Simulation summary

[r²SCAN] ScNiSn (space group Pnma): density = 6.84 g/cm³, decomposition energy (negative if stable) = -2 meV per atom, atomisation energy per atom = 4.63 eV per atom, density of states at the Fermi level = 0.45 per eV per atom
[HSE] SrCu2O2 (space group I4_1/amd): calculated bandgap = 3.19 eV [experiment: band gap 3.3 eV]
[r2SCAN+rVV10] LaS (100)/Lu2O3 (110): minimum interfacial distance = 2.47 Å, interface dipole potential = 0.630 eV
[r²SCAN] V4C3 (space group Cmmm): density = 5.77 g/cm³, decomposition energy (negative if stable) = 64 meV per atom, atomisation energy per atom = 6.51 eV per atom, density of states at the Fermi level = 0.61 per eV per atom